Simulation summary

formula; symmetry; case; theory; remark; calculated band gap [eV]; observed
Li₃H₃I₂ClBr₃; #8; (001)-plane biaxial strain: -0.5%; DD-r2SCANH+SOC; -; 6.54; -
palladium platinum sulfide (PdPt₃S₈); #164; -; r2SCAN+D3(BJ); -; 0.40; -
TaNbS₂Se₂; #156; -; HSE06+D3(BJ); -; 0.00; -
La2AlGa; C2; -; HSE03; -; 0.00; -
GaAlBP₃; #156; pressure: 8 GPa; B1WC; -; 1.50; -
Al₂B₃N₄As; #44; -; optB88-vdW; -; 0.63; -
CuAl₂SeTe₃; #1; -; GGA-PBEsol; -; 0.00; -
La₂Y₂PSbBi₂; #10; -; MN15-L; -; 0.00; -
intermetallic Sr₆Ir₃ZnCd₂; #8; -; r2SCAN meta-GGA; -; 0.00; -
2H-indium monoarsenide; -; ε_[11-20] = +2%, uniaxial; r2SCAN meta-GGA; doubtful: the gap is so narrow that the bands may be crossed or inverted; 0.04; InAs (wurtzite, P63mc): band gap 0.48 eV (nanostructure, 10 K, polarized photocurrent spectroscopy)
calcium dicarbide-III; -; -; HSE06 hybrid DFT; -; 3.59; -
intermetallic LaAg₄In; #65; -; HSE06 hybrid DFT; -; 0.00; -
tantalum arsenide (Ta₂As); #189; -; BEEF-vdW; -; 0.00; -
In6AlSb7; I-4m2; -; GGA-PBEsol; -; 0.00; -
yttrium scandium aluminum nitride (YSc₂AlN₄); #166; (10-10)-plane biaxial strain: +1.6%; HSE06 hybrid DFT; -; 1.20; -
cesium strontium calcium chloride (Cs₂SrCaCl₆); #225; -; DD-RSH-CAM; -; 8.51; -
Mg₅SSe₄; #139; -; HSE06 hybrid DFT; -; 2.84; -
Ca₅OSe₄; #119; lattice parameters set to Cd₅OSe₄ values; GGA-PBEsol; -; 2.60; -
tantalum gallium boride (Ta₃Ga₂B₂); #71; -; r2SCAN+SOC; -; 0.00; -
MoIn; P21/m; -; rMS-RPBEl; -; 0.00; -
intermetallic TaAu; #129; -; HISS; -; 0.00; -
intermetallic PdCu₂; #227; -; HSE12s; -; 0.00; -
tin lead silicide (SnPb₅Si₂); #82; -; HISS; -; 0.00; -
dicobalt nitride (Co₂N); #58; [001], [100] shear strain component = +5.4%; GGA-PBEsol; -; 0.00; -